Simulation summary

We ran DFT-PBE on ordered Cd0.5Zn0.5S in P3m1, #156 (remark: doubtful) and found that its one-third of the trace of the high-frequency dielectric tensor is 6.087 and its mean long-wavelength refractive index is 2.467.

We ran DFT-PBE on ordered Cd0.5Mg0.5Se in P3m1, #156 (remark: doubtful) and found that its one-third of the trace of the high-frequency dielectric tensor is 5.842 and its mean long-wavelength refractive index is 2.417.

When KSb2NbO6 in P4mm, #99 is calculated with PBE+D3(BJ) (remark: doubtful), the one-third of the trace of the high-frequency dielectric tensor is 5.711 and the mean long-wavelength refractive index is 2.390.

When cubic RbPbI3 is calculated with DFT-PBE (remark: doubtful), the one-third of the trace of the high-frequency dielectric tensor is 5.264 and the mean long-wavelength refractive index is 2.294. When RbPbI3 (Pnma) is measured, the electronic permittivity is 4.82 (film, refractive index from interference).

When PbSiO3 in Pm-3m (+1.6% biaxial strain in the (111) plane, other dimensions held) is calculated with DFT-PBE, the one-third of the trace of the high-frequency dielectric tensor is 6.014, the mean long-wavelength refractive index is 2.452 and the Δn (n_e − n_o) is 0.001. In experiments on unstrained PbSiO3 (alamosite, P2/c), the size of the birefringence is 0.021 (single crystal, at 589 nm). In experiments on unstrained PbSiO3 (monoclinic), the refractive index is 1.961 (at 589 nm, anisotropic crystal).

We ran DFT (LDA) on LiH in Fm-3m, #225 ((111) biaxial strain, ε = -1%) and found that its one-third of the trace of the high-frequency dielectric tensor is 4.917. Measurements on unstrained LiH (Fm-3m) find an electronic permittivity of 3.61.

When CdMgTe2 in P3m1 (+0.8% biaxial strain in the (0001) plane) is calculated with DFT-PBEsol (remark: doubtful), the one-third of the trace of the high-frequency dielectric tensor is 6.952 and the mean long-wavelength refractive index is 2.637.

When wurtzite CdS in P63mc (+1.5% biaxial strain in the (0001) plane) is calculated with DFT-PBE (remark: doubtful), the one-third of the trace of the high-frequency dielectric tensor is 6.235 and the mean long-wavelength refractive index is 2.497. As measured, unstrained CdS (P63mc) has an electronic permittivity of 5.24. As measured, unstrained CdS (wurtzite, P63mc) has a refractive index of 2.529.

We ran r2SCAN+D4 on ordered Cd0.25Zn0.75S0.5Se0.5 in P3m1, #156 (remark: doubtful) and found that its one-third of the trace of the high-frequency dielectric tensor is 6.012.

When wurtzite AlSb is calculated with DFT (LDA) (remark: doubtful), the one-third of the trace of the high-frequency dielectric tensor is 11.59. Experimentally, AlSb (zincblende, F-43m) has an electronic permittivity of 9.88 (300 K).

When zinc-blende AlN is calculated with DFT-PBE, the one-third of the trace of the high-frequency dielectric tensor is 4.617, the mean long-wavelength refractive index is 2.149 and the Δn (n_e − n_o) is 0.000. Experiment gives it an electronic permittivity of 4.2 (zinc blende). Experiment gives AlN (wurtzite, P63mc) a refractive index of 2.15 (300 K, infrared).

When Ga2Al3As5 in I-4m2 is calculated with DFT-PBE (remark: doubtful), the one-third of the trace of the high-frequency dielectric tensor is 11.47 and the mean long-wavelength refractive index is 3.387.